DFT results

2H-SnS2 (space group P-3m1) (+1.6% biaxial strain in the (0001) plane) was studied in r²SCAN+D3(BJ), where its mean atomic volume equals 23.4 Å³/atom.

AuCu3-type ScPd₃ was studied in DFT (r2SCAN), where its mean atomic volume equals 15.7 Å³/atom. Measurements on it find a volume of 15.50 Å³/atom (diffraction).

rock-salt MgS (P = 15 GPa) was studied in PET-MAD-S 1.6 (machine-learned potential), where its mean atomic volume equals 15.3 Å³/atom. Experimentally, MgS (Fm-3m) at ambient pressure has a volume of 17.61 Å³/atom (diffraction).

Within MACE-MPA-0 (machine-learned potential), rhombohedral AlZrCN (space group #160) is found to have a mean atomic volume of 11.1 Å³/atom.

Pt (P = 2.5 GPa) was studied in DFT (r2SCAN), where its mean atomic volume equals 15.2 Å³/atom. Measurements on Pt (Fm-3m) at ambient pressure find a volume of 15.09 Å³/atom (diffraction).

MgO (space group Fm-3m) (+1% biaxial strain in the (111) plane) was studied in PBE+D3(BJ), where its mean atomic volume equals 9.5 Å³/atom. As measured, unstrained MgO (Fm-3m) has a volume of 9.34 Å³/atom (diffraction).

Within DFT (PBEsol), Si (P = 1.5 GPa) is found to have a mean atomic volume of 19.8 Å³/atom. Experimentally, Si (Fd-3m) at ambient pressure has a volume of 20.02 Å³/atom (diffraction).

Within PET-OMAD-S (machine-learned potential), tetragonal La₂O₂Te (space group #139) ((001) plane strained biaxially by +4.5%) is found to have a mean atomic volume of 22.1 Å³/atom. Experiment gives unstrained La2O2Te (I4/mmm) a volume of 22.26 Å³/atom (diffraction).

Zn2SeTe (space group P-4m2) was studied in DFT (PBE), where its mean atomic volume equals 26.4 Å³/atom.

tetragonal VPdSi (space group #129) was studied in MACE-MPA-0 (machine-learned potential), where its mean atomic volume equals 14.2 Å³/atom.

Au (space group Fm-3m) (-1.5% biaxial strain in the (110) plane) was studied in DFT (r2SCAN), where its mean atomic volume equals 17.5 Å³/atom. Experiment gives unstrained Au (Fm-3m) a volume of 16.96 Å³/atom (diffraction).

Within optB88-vdW, PtCu2 (space group P-3m1) is found to have a mean atomic volume of 13.4 Å³/atom.